Simulation summary

InVCSn (P3m1) was studied in PET-OMat-S (machine-learned potential) (remark: without LO-TO splitting), where its highest zone-center phonon equals 806 cm-1.
When NaCl (Fm-3m) is measured, the highest zone-centre phonon is 164 cm⁻¹ (film, far-infrared transmission). Within PBEsol, rock-salt NaCl (Fm-3m) (remark: without LO-TO splitting) is found to have a highest zone-center phonon of 167 cm-1.
Within Stillinger-Weber (force field), Cd7HgTe8 (Cm) (remark: without LO-TO splitting) is found to have a highest zone-center phonon of 202 cm-1.
GaBi5 (P-62m) was studied in MACE-MPA-0 (machine-learned potential) (remark: without LO-TO splitting), where its highest zone-center phonon equals 75 cm-1.
InAlN2 (P3m1) (at 4.5 GPa) was studied in PET-OMat-S (machine-learned potential) (remark: without LO-TO splitting), where its highest zone-center phonon equals 722 cm-1.
Experimentally, unstrained C (graphite, P63/mmc) has a highest zone-centre phonon of 1588 cm⁻¹ (E1u infrared-active mode, infrared spectroscopy). graphite (carbon) (P63/mmc) (-0.8% biaxial strain in the (0001) plane) was studied in GFN1-xTB (tight binding) (remark: without LO-TO splitting), where its highest zone-center phonon equals 1556 cm-1.
Within GFN1-xTB (tight binding), AlB3N3As (P3m1) (remark: without LO-TO splitting) is found to have a highest zone-center phonon of 985 cm-1.
Within PBE, a 2D form of CdZnCl4 (+0.5% biaxial strain in its plane) (remark: without LO-TO splitting) is found to have a highest zone-center phonon of 242 cm-1.
Ti7CN6 (R-3m) was studied in PET-OMat-S (machine-learned potential) (remark: without LO-TO splitting), where its highest zone-center phonon equals 667 cm-1.
MgIn2HfO6 (P-3m1) (+2.25% uniaxial strain along [11-20], other dimensions held) was studied in r2SCAN (remark: without LO-TO splitting), where its highest zone-center phonon equals 672 cm-1.
Sn2SSe (P4/mmm) (+0.8% uniaxial strain along [100]) was studied in PBEsol (remark: without LO-TO splitting), where its highest zone-center phonon equals 98 cm-1.
Pb3Si3WO12 (R3) was studied in PBEsol (remark: without LO-TO splitting), where its highest zone-center phonon equals 994 cm-1.
Zr3NbMo2N6 (Cm) was studied in PET-MAD-S 1.6 (machine-learned potential) (remark: without LO-TO splitting), where its highest zone-center phonon equals 597 cm-1.
Within LDA, Al3RhN (Pm-3m) (remark: without LO-TO splitting) is found to have a highest zone-center phonon of 630 cm-1.
Within PBE, Ag2LiScCl6 (Fm-3m) (remark: without LO-TO splitting) is found to have a highest zone-center phonon of 325 cm-1.
Within MACE-MPA-0+D3(BJ) (machine-learned potential), Pb3ZrTi2O9 (Cmmm) (remark: without LO-TO splitting) is found to have a highest zone-center phonon of 814 cm-1.